Calculated properties

Formula & Symmetry & System & Functional & Remark & Result & observed \\
\hline
tetragonal Hg$_8$Ge & I4/mmm & - & r2SCAN & - & calculated density 12.54 g/cm3; average nearest-neighbor distance 3.148 angstrom; unit cell dimension a 11.50 angstrom; unit-cell parameter c 3.360 angstrom; mean Hg-site bond distance (CN = 12) 3.321 angstrom & - \\
cubic PuIn$_3$ & Pm$\bar{3}$m & - & LDA & not the ground state & Debye temperature from elastic constants 237.3 K & - \\
trigonal Ni$_2$Cu & P$\bar{3}$m1 & - & PBEsol+DMFT & - & maximum long-time d-shell magnetic moment in the paramagnetic phase 0.288 Bohr magnetons; largest equal-time local magnetic moment of any d shell 1.019 Bohr magnetons; mass enhancement factor 2.164 & - \\
tetragonal SiC (silicon carbide) & P$\bar{4}$m2 & -1% biaxial strain in the (001) plane & LDA & - & density of states within about 0.2 eV of the Fermi energy 0.242 states/eV per atom; E$_{strain}$ 1.696 meV per atom; average in-plane stress (tensile positive) -2.280 GPa & - \\
Ga4Al2PSb5 & P3m1 & - & r2SCAN & - & formation energy from the elements -0.3 eV per atom & - \\
Y3InN2 & P63/mmc & at 4 GPa & r2SCAN & - & cell volume per atom 18 Å³ per atom & - \\
SrPdAs2O6 & R3m & - & HSE06 & doubtful: it includes the strain energy of another functional's geometry & formation energy from the elements -1.2 eV per atom & - \\
tetragonal Cd$_2$Zn$_2$SeTe$_3$ & P$\bar{4}$m2 & - & MACE-MPA-0 (machine-learned potential) & - & formation energy from the elements -0.5 eV per atom & - \\
orthorhombic TiHf$_2$VO$_8$ & C222 & on the lattice of TiHf2NbO8 & r2SCAN & - & net magnetic moment μ 0.1 Bohr magnetons per atom & - \\
tetragonal K$_2$MgCl$_2$I$_2$ & I4/mmm & at 1.5 GPa & MACE-MPA-0 (machine-learned potential) & - & cell volume per atom 31 Å³ per atom & - \\
tetragonal Ni$_4$Cu$_3$ & I4/mmm & +1.5% biaxial strain in the (001) plane, other dimensions held & HSE06 & - & density of states within about 0.2 eV of the Fermi energy 0.382 states/eV per atom; degree of spin polarisation around E$_F$ -47.10 %; largest single-site spin moment (m$_{max}$) 0.964 Bohr magnetons & - \\
CrCo2PtN & P4/mmm & - & LDA & - & net magnetic moment μ 0.3 Bohr magnetons per atom & - \\
In3PAs2 & Cm & - & GW (G0W0@r2SCAN) & doubtful: the k-mesh, or the interpolation on it, may be too coarse & calculated band gap 0.5 eV & In3PAs2 (alloy, F-43m): band gap = 0.7 eV (0 K, transmission edge and photoluminescence) \\
trigonal Sr$_3$Fe$_3$Si$_2$NbO$_{14}$ & P321 & spins up-up-down & HSE06 & - & net magnetic moment μ 0.2 Bohr magnetons per atom & - \\
tetragonal Ca$_2$MoSeO$_8$ & I$\bar{4}$ & - & HSE06 & - & calculated smallest valence-to-conduction band gap at the same k-point 5.555 eV & - \\
monoclinic ordered Mg$_{0.25}$Zn$_{0.75}$Se & Cm & Cm order with 46% unlike pairs & PBEsol & - & relative energy taking the Cm atomic ordering with 42% unlike-species pairs as zero -1.460 meV per atom & - \\